First-principles data

PBE run on rhombohedral potassium hexafluoroarsenate, uniaxial strain ∥ [112̄0]: +3%, transverse dimensions constant finished: strain-induced change in total energy = -0.178 meV/atom, uniaxial stress σ (positive in tension) = 0.602 GPa
Stillinger-Weber (force field) run on zinc-blende cadmium sulfide in #216, (001) in-plane biaxial strain of +3% finished: V/N = 25.8 Å³ per atom [measured: unstrained CdS (F-43m): volume = 24.81 Å³/atom (diffraction)]
r2SCAN run on BaSrZr2O6 in Fm-3m (remark: without LO-TO splitting) finished: maximum zone-center phonon frequency (no LO-TO splitting) = 828 1/cm
PBEsol run on NaO3Cl in P21/m finished: V/N = 13.9 Å³ per atom [measured: NaO3Cl (P21/c): volume = 14.67 Å³/atom (diffraction)]
BLYP run on cubic perovskite strontium hafnate, external pressure of 3 GPa (remark: doubtful) finished: orientationally averaged effective hole mass (harmonic average) = 1.324 m_0
PBEsol run on 15R-silicon carbide, (0001) in-plane biaxial strain of -1.2% finished: wavenumber of the lowest-lying optical phonon at the Brillouin zone centre (negative if imaginary) = 161.1 1/cm, ε∞ (isotropic average) = 7.156, orientationally averaged refractive index in the long-wavelength limit = 2.675, linear birefringence (e-ray index minus o-ray index) = 0.071 [measured: SiC (15-layer polytype, R3m): size of the birefringence = 0.0474 (doped, at 584 nm, interference fringes in a prism); unstrained SiC (15R, R3m): electronic permittivity = 6.52 (in the basal plane, 300 K), refractive index = 2.65 (in the basal plane)]
PBE run on tin disulfide, two-dimensional crystal finished: theoretical smallest direct gap = 1.803 eV
BLYP run on MoTe2, sheet, -3% biaxial strain in its plane finished: WF = 4.23 eV
PBE+U run on MgMnRu₃O₈ in #186 finished: a = 5.951 Å, cell parameter along the c axis = 9.984 Å
r2SCAN run on TaW3 in Ama2 finished: theoretical bandgap = 0.00 eV
PET-MAD-S 1.6 (machine-learned potential) run on ZrTiSe₂Te₂, two-dimensional crystal, +1.5% in-plane biaxial strain finished: wavenumber of the lowest-lying optical phonon at the Brillouin zone centre (negative if imaginary) = 60.94 1/cm
MACE-MPA-0+D3(BJ) (machine-learned potential) run on HfZrTi₂O₈ in #25, uniaxial strain ∥ [001]: +3.6%, transverse dimensions constant finished: wavenumber of the lowest-lying optical phonon at the Brillouin zone centre (negative if imaginary) = -157.3 1/cm
LDA run on MoSbBr in P-6m2 finished: DOS near EF (about ±0.2 eV) = 1.034 states/eV per atom
r2SCAN run on CdZnSeTe in #160, (101̄0) in-plane biaxial strain of +1.2% finished: V/N = 29.1 Å³ per atom
PBE run on InGaAsBi in #25 finished: longest center-to-vertex distance in the As coordination polyhedron = 2.709 Å
PET-OMat-S (machine-learned potential) run on perovskite lanthanum titanium trioxide in #62 finished: V/N = 12.6 Å³ per atom [measured: volume = 12.52 Å³/atom (diffraction)]
PBEsol run on ZrSnS₂Se₂ in #5, -3% axial strain in the [010] direction (remark: doubtful: it relaxed to a cell whose proportions differ from the given one's by over 8%) finished: V/N = 29.5 Å³ per atom
PBE run on Be₃CdO₄ in #121, same cell size and shape as Be₃ZnO₄ finished: Voigt–Reuss–Hill shear modulus = 81.30 GPa, E_VRH = 219.4 GPa, C11 = 339.0 GPa, C12 = 216.6 GPa, C13 = 200.8 GPa
r2SCAN run on Ca₂TiMnO₆ in #123 (remark: not the ground state; doubtful: it includes the strain energy of another functional's geometry) finished: formation energy = -2.98 eV/atom
CHGNet 0.3.0 (machine-learned potential) run on CaMg₉Co₂ in #191, +0.8% axial strain in the [11̄00] direction finished: V/N = 22.0 Å³ per atom
PET-OMat-S+D3(BJ) (machine-learned potential) run on Ga₂TeSe, two-dimensional crystal, uniaxially strained by +3% along a shortest lattice vector finished: wavenumber of the lowest-lying optical phonon at the Brillouin zone centre (negative if imaginary) = 45.29 1/cm
r2SCAN run on ZrTiS₂Se₂, two-dimensional crystal finished: theoretical smallest direct gap = 0.459 eV
HSE06@PBE run on WMo₃O₁₂ in #6, uniaxial strain ∥ [100]: +1.5%, transverse dimensions constant finished: theoretical smallest direct gap = 4.212 eV
SevenNet-l3i5 (machine-learned potential) run on Ni₉Pt₂Pd in #123 finished: C44 = 92.33 GPa